DFT results

With r2SCAN, of the electrons alone, at long wavelengths, we obtain for CeHf7O16 in P1 a Δn of 0.051 and a n of 2.242.

With HSE06, of the electrons alone, at long wavelengths, we obtain for triclinic Lu2Sc2GaAl3O12 in No. 2 a Δn of 0.039 and a n of 1.964.

With r2SCAN, of the electrons alone, at long wavelengths, we obtain for rhombohedral BaCaO2 in No. 166 a Δn of 0.001 and a n of 1.959.

Calculations on monoclinic LaTaO4 in No. 14 with r2SCAN, of the electrons alone, at long wavelengths yield a Δn of 0.050 and a n of 2.173.

With r2SCAN, of the electrons alone, at long wavelengths, we obtain for monoclinic SnWO4 in No. 15 a Δn of 0.175 and a n of 2.230.

With r2SCAN, of the electrons alone, at long wavelengths, we obtain for Sr2BiScO6 in P21/c a Δn of 0.009 and a n of 2.102.

In the lab, LaAlO3 (R-3c) shows a refractive index of 2 (at 1240 nm, spectroscopic ellipsometry). Calculations on rhombohedral LaAlO3 with HSE06, of the electrons alone, at long wavelengths yield a Δn of 0.014 and a n of 2.041.

With r2SCAN, of the electrons alone, at long wavelengths, we obtain for monoclinic ZnSc3InGa4TiO15 in No. 12 a Δn of 0.115 and a n of 2.007.

With r2SCAN, of the electrons alone, at long wavelengths, we obtain for orthorhombic SrHfO3 in No. 62 a Δn of 0.009 and a n of 2.020.

With HSE06, of the electrons alone, at long wavelengths, we obtain for monoclinic Lu2MgAl4HfO12 in No. 6 a Δn of 0.025 and a n of 1.906.

With r2SCAN, of the electrons alone, at long wavelengths, we obtain for orthorhombic perovskite YGaO3 a Δn of 0.031 and a n of 2.049.

When CaSiO3 (C2/c) is measured, the refractive index is 1.611 (pseudowollastonite, at 589 nm). When CaSiO3 (wollastonite, P-1) is measured, the size of the birefringence is 0.014 (at 589 nm, gamma minus alpha). Calculations on two-layer pseudowollastonite (CaSiO3) in No. 15 with r2SCAN, of the electrons alone, at long wavelengths yield a Δn of 0.040 and a n of 1.648.

With HSE06, of the electrons alone, at long wavelengths, we obtain for rhombohedral Mg3WO6 in No. 146 a Δn of 0.021 and a n of 1.909.

Calculations on orthorhombic LaInO3 in No. 62 with r2SCAN, of the electrons alone, at long wavelengths yield a Δn of 0.034 and a n of 2.116.

With r2SCAN, of the electrons alone, at long wavelengths, we obtain for tetragonal LaMg2TaO6 in No. 86 a Δn of 0.051 and a n of 2.025.

With r2SCAN, of the electrons alone, at long wavelengths, we obtain for monoclinic ThHfO4 in No. 15 a Δn of 0.057 and a n of 2.104.